DFT results

Within r2SCAN, silicon disulfide (space group No. 33) (+1.5% equibiaxial strain in (001)) (remark: without LO-TO splitting) is found to have a highest zone-center phonon frequency of 568 cm-1. When unstrained SiS2 (bulk chain structure of edge-sharing tetrahedra, Ibam) is measured, the highest zone-centre phonon is 630 cm⁻¹ (Raman).

K2BaO2 (space group No. 164) was studied in r2SCAN (remark: without LO-TO splitting), where its highest zone-center phonon frequency equals 345 cm-1.

rock-salt barium oxide (space group No. 225) was studied in PBEsol (remark: without LO-TO splitting), where its highest zone-center phonon frequency equals 78 cm-1. In the lab, it shows a highest zone-centre phonon of 146 cm⁻¹ (infrared TO mode).

K3O4Cl (space group No. 139) was studied in HSEsol (remark: without LO-TO splitting), where its highest zone-center phonon frequency equals 1302 cm-1.

CaSc2Se4 (space group No. 97) (constrained to the CaAl2Se4 lattice) was studied in r2SCAN (remark: without LO-TO splitting), where its highest zone-center phonon frequency equals 389 cm-1.

KMgCuS2 (space group No. 13) (at 4.5 GPa) was studied in r2SCAN (remark: without LO-TO splitting), where its highest zone-center phonon frequency equals 437 cm-1.

Within PBEsol, KH3N3C3O3Cl (space group R3m) (remark: doubtful: it relaxed to a cell whose proportions differ from the given one's by over 8%; without LO-TO splitting) is found to have a highest zone-center phonon frequency of 3134 cm-1.

Within PBEsol, Ir2TiAl4 (space group No. 166) (remark: without LO-TO splitting) is found to have a highest zone-center phonon frequency of 391 cm-1.

Within r2SCAN, Cd3SnSe4 (space group No. 121) (-1% strain applied along the [100] axis) (remark: without LO-TO splitting) is found to have a highest zone-center phonon frequency of 174 cm-1.

Within PBEsol, KGeSb (space group No. 160) (remark: without LO-TO splitting) is found to have a highest zone-center phonon frequency of 217 cm-1.

Within HSE06, molybdenum monoarsenide (space group No. 129) (remark: without LO-TO splitting) is found to have a highest zone-center phonon frequency of 286 cm-1.

Within r2SCAN+D3(BJ), LiS8 (space group No. 2) (at 3 GPa) (remark: without LO-TO splitting) is found to have a highest zone-center phonon frequency of 726 cm-1.

Within HSE06, dititanium carbide (space group No. 164) (remark: without LO-TO splitting) is found to have a highest zone-center phonon frequency of 641 cm-1.

ordered Ge1.5Sn1.5C (space group No. 160) was studied in PBEsol (remark: without LO-TO splitting), where its highest zone-center phonon frequency equals 728 cm-1.

Within PBEsol, LuWO4 (space group Cmmm) (remark: without LO-TO splitting) is found to have a highest zone-center phonon frequency of 789 cm-1.

PtAu5 (space group No. 65) (-1.2% equibiaxial strain in (100)) was studied in HSE06 (remark: without LO-TO splitting), where its highest zone-center phonon frequency equals 155 cm-1.

ordered In0.6Al0.4P0.6As0.4 (space group No. 44) (+2% equibiaxial strain in (001)) was studied in GFN1-xTB (tight binding) (remark: without LO-TO splitting), where its highest zone-center phonon frequency equals 383 cm-1.

ordered Mg0.2Cd0.4Hg0.4Se (space group No. 119) was studied in PET-OMat-S (machine-learned potential) (remark: without LO-TO splitting), where its highest zone-center phonon frequency equals 280 cm-1.

Within PBEsol, ordered Mg0.5Zn0.5O (space group No. 141) (-0.8% strain applied along the [001] axis) (remark: without LO-TO splitting) is found to have a highest zone-center phonon frequency of 507 cm-1.

Within PET-OMat-S (machine-learned potential), ZnNbCu4 (space group No. 216) (constrained to the MgNbCu4 lattice) (remark: without LO-TO splitting) is found to have a highest zone-center phonon frequency of 329 cm-1.

delafossite silver indium oxide (space group No. 166) was studied in WC (remark: without LO-TO splitting), where its highest zone-center phonon frequency equals 598 cm-1. When it is measured, the highest zone-centre phonon is 614 cm⁻¹ (3-layer polytype, powder, Raman).

TaNiCu4 (space group No. 216) (constrained to the TaPtCu4 lattice) was studied in PBEsol (remark: without LO-TO splitting), where its highest zone-center phonon frequency equals 391 cm-1.

Ba2P (space group No. 225) was studied in PBEsol (remark: without LO-TO splitting), where its highest zone-center phonon frequency equals 188 cm-1.

ordered InP0.2As0.8 (space group No. 119) (+1.2% equibiaxial strain in (001)) was studied in SOGGA11 (remark: without LO-TO splitting), where its highest zone-center phonon frequency equals 289 cm-1.